Simulation summary

| compound | symmetry | observed | method | mean atomic volume [Å^3/atom] |
|---|---|---|---|---|
| SeCl4 | C2/c | volume = 27.18 Å³/atom (diffraction) | r²SCAN+D4 | 27.1 |
| A15 Nb3Au | - | volume = 17.56 Å³/atom (diffraction) | AM05 | 17.3 |
| sylvite (KCl) | - | volume = 31.15 Å³/atom (diffraction) | LDA | 28.1 |
| defect chalcopyrite ZnGa2S4 | I-4 | - | vdW-DF2 | 23.0 |
| Cs2CdGe3Se8 | P212121 | volume = 31.10 Å³/atom (293 K, diffraction) | PBE+D3 | 30.8 |
| alpha-La2S3 | - | volume = 25.78 Å³/atom (diffraction) | rVV10 | 25.6 |
| CoSb3 | Im-3 | volume = 23.05 Å³/atom (diffraction) | vdW-DF3-opt2 | 23.3 |
| CeRu2Si2 | I4/mmm | volume = 17.15 Å³/atom (diffraction) | r2SCAN | 17.2 |
| Tl2Hg3Te4 | C2/c | volume = 31.42 Å³/atom (293 K, diffraction) | vdW-DF3-opt2 | 32.3 |
| KGaSnSe4 | I222 | - | r²SCANh | 31.8 |
| inverse Heusler Fe2CoGa | - | Fe2CoGa (Fm-3m): volume = 11.99 Å³/atom (diffraction) | PET-OMat (a learned potential that was trained on PBE), at its own relaxed structure and not DFT's | 11.6 |
| ThSi2 | P6/mmm | volume = 19.35 Å³/atom (diffraction) | LDA | 19.6 |
| Fe2B2O5 | P-1 | - | r²SCANh | 10.0 |
| Sn2P2S6 | Pc | volume = 22.86 Å³/atom (diffraction) | HSEsol | 23.0 |
| perovskite YFeO3 | - | volume = 11.19 Å³/atom (diffraction) | revPBE+D3 | 11.3 |
| CsBa2SnS4Cl | P21/c | volume = 30.44 Å³/atom (153 K, diffraction) | vdW-DF-cx | 30.2 |